vdW-DF2 predicts that ScInS₂ in R3m, rhombohedral has a formation energy of -1.6 eV/atom.
hybrid DFT (HSE06) gives ScAgSe₂ in P3m1, trigonal a calculated smallest direct gap of 2.426 eV, a shear modulus (Hill average) of 19.13 GPa, a Young's modulus (Hill average) of 51.92 GPa, an elastic constant C11 of 92.30 GPa, an elastic constant C12 of 38.80 GPa and an elastic constant C13 of 45.36 GPa.
DFT (r2SCAN) gives MnCo₃Pd₂Ni₂ in P-4m2, tetragonal (remark: without LO-TO splitting) a highest zone-center phonon of 257 cm-1.
hybrid DFT (HSE06) predicts that Cu₃AsSe₄ in Pmm2, orthorhombic has a calculated band gap of 0.0 eV. Measurements on Cu3AsSe4 (I-42m) find a band gap of 0.88 eV (298 K).
mBJ gives CaMg₅As₄ in P-3m1, trigonal (biaxially strained by +2% in the (0001) plane) a calculated smallest direct gap of 1.792 eV.
DFT-LDA predicts that UIr₃B₂ in P6/mmm, hexagonal has a volume of 13 Å³/atom. As measured, it has a volume of 13.24 Å³/atom (diffraction).
vdW-DF2 gives C₂₂H₁₂Se₄ in P-1, triclinic a calculated band gap of 1.5 eV.
hybrid DFT (HSE06) predicts that Y₂Pd₃ZnSi₄ in P-4m2, tetragonal (biaxially strained by +1% in the (001) plane) has a volume of 17 Å³/atom.
MACE-MPA-0 (machine-learned potential) gives CuHgTlTe3 in Cm a shear modulus (Hill average) of 12.29 GPa, a Young's modulus (Hill average) of 33.19 GPa, a Poisson's ratio (Hill average) of 0.351, a longitudinal speed of sound in a polycrystal of 2.769 km/s, a transverse speed of sound in a polycrystal of 1.327 km/s and an elastic Debye temperature of 137.4 K.
SOGGA predicts that Pt₂GaSn in Fdd2, orthorhombic has a formation energy of -0.6 eV/atom.
MACE-MPA-0 (machine-learned potential) predicts that RbYbBr₃ in Pm-3m, cubic (remark: without LO-TO splitting) has a highest zone-center phonon of 145 cm-1.
DFT (r2SCAN) predicts that Au₂Cu₂SnBi in Cmmm, orthorhombic has a formation energy of 0.0 eV/atom.
DFT (PBEsol) gives NaAgGa₂Se₄ in I-42m, tetragonal a volume of 25 Å³/atom.
r²SCAN+D3(BJ) gives orpiment (As2S3) in P21/c (-3.6% uniaxial strain along [001], other dimensions held) a hole mass (harmonic mean over directions) of 1.163 m_e, an energy relative to the unstrained cell of 10.48 meV/atom and a uniaxial stress, positive in tension of -3.969 GPa.
DD-r²SCANH predicts that CH₃Cl in P2₁/c, monoclinic has a calculated smallest direct gap of 9.437 eV.
MS0 predicts that Ba₂AlSnP in P2₁/m, monoclinic (remark: doubtful: it includes the strain energy of another functional's geometry) has a formation energy of -0.9 eV/atom.
MS-PBEl gives Ca₂RuBiO₆ in C2/m, monoclinic (remark: doubtful: it includes the strain energy of another functional's geometry) a formation energy of -1.7 eV/atom.
TPSSh predicts that MgCd₃S₂Se₂ in R3m, rhombohedral (biaxially strained by +1% in the (0001) plane) has a calculated band gap of 0.9 eV.
DFT (PBEsol) predicts that MoTa₃Co₇Cu in P3m1, trigonal has a volume of 12 Å³/atom.
rVV10 gives CBr₂Se₄ in Pna2₁, orthorhombic (1 GPa) a lowest optical phonon at the zone centre (negative if imaginary) of 18.42 cm⁻¹.
PBEsol+SOC predicts that CrSnS₂ in R-3m, rhombohedral (↑↑↓) has a density of states within about 0.4 eV of the Fermi level of 0.549 states/eV per atom, a largest spin moment on one atom of 2.701 μB, a largest orbital moment on one atom, in size of 0.026 μB and an energy relative to the parallel start of -0.883 meV per Cr atom.
HISS gives Mo₂Al₃ in I4/mmm, tetragonal (biaxially strained by -2.4% in the (001) plane) a volume of 15 Å³/atom.
r²SCAN+D3(BJ) gives HfZrVSe6 in R3 a density of 6.253 g/cm³, a mean distance to the nearest neighbour of 2.576 Å, a lattice constant a of 6.331 Å, a lattice constant c of 18.23 Å and a mean distance from the V site to its 6 nearest neighbours of 2.553 Å.
DFT (PBEsol) predicts that vacancy-ordered double perovskite Rb2PtCl6 in Fm-3m (+1% biaxial strain in the (001) plane) (remark: doubtful) has a hole mass (harmonic mean over directions) of 2.581 m_e.